{"compound": "skippenite (Bi₂Se₂Te)", "system": "at 6 GPa", "method": "r2SCAN+D3(BJ)", "volume [Å³ per atom]": 27.4, "observed": "Bi2Se2Te (R-3m) at ambient pressure: volume = 29.43 Å³/atom (diffraction)"}
{"compound": "Bi₂S₃", "space_group": "R3̄c, #167", "system": "-0.8% uniaxial strain along [0001]", "method": "PBEsol", "energy relative to the unstrained cell [meV/atom]": 0.140, "uniaxial stress, positive in tension [GPa]": -0.204}
{"compound": "LuBi₂O₄Cl", "space_group": "P4/mmm, #123", "method": "r2SCAN+D3(BJ)-ATM", "energy of formation [eV per atom]": -2.26}
{"compound": "PbGeS2Se2", "space_group": "C2/m", "method": "TASK", "calculated band gap [eV]": 0.00}
{"compound": "HfSn2Te6", "space_group": "R-3", "system": "at 2 GPa", "method": "HSE06+D3(BJ)", "volume [Å³ per atom]": 28.4}
{"compound": "Be₄Si₃CN₈", "space_group": "C2, #5", "system": "-2.4% uniaxial strain along [001]", "method": "EV93", "calculated smallest direct gap [eV]": 3.842}
{"compound": "Ca2SnO4", "space_group": "Pbam", "system": "+3% biaxial strain in the (001) plane", "method": "PET-MAD-S 1.6 (machine-learned potential)", "volume [Å³ per atom]": 13.6, "observed": "unstrained Ca2SnO4 (Pbam): volume = 13.02 Å³/atom (diffraction)"}
{"compound": "RbCsAg₃AuP₂", "space_group": "Cm, #8", "method": "PBEsol", "lowest optical phonon at the zone centre (negative if imaginary) [cm⁻¹]": 34.11}
{"compound": "Nb₅Ag", "space_group": "Cmmm, #65", "system": "+1.5% uniaxial strain along [100]", "method": "HSE06", "volume [Å³ per atom]": 17.9}
{"compound": "Sn7Ge3PbSi", "space_group": "P3m1", "method": "r2SCAN", "volume [Å³ per atom]": 31.2}
{"compound": "M'-GdTaO₄", "method": "OFR2", "net moment [μB per atom]": 1.17, "observed": "GdTaO4 (C2/c): saturation moment per atom = 1.147 μB (powder, saturating magnetisation at 2 K and 9 T)"}
{"compound": "SrAuAg", "space_group": "P6̄m2, #187", "method": "r2SCAN", "density of states within about 0.2 eV of the Fermi level [states/eV per atom]": 0.326, "mean Fermi velocity [10⁵ m/s]": 7.642, "Drude plasma energy (mean over directions) [eV]": 5.018, "Drude plasma energy (in the basal plane) [eV]": 5.473, "Drude plasma energy (along c) [eV]": 3.954, "resistivity times mean free path, ρλ (mean over directions) [10⁻¹⁶ Ω m²]": 18.00}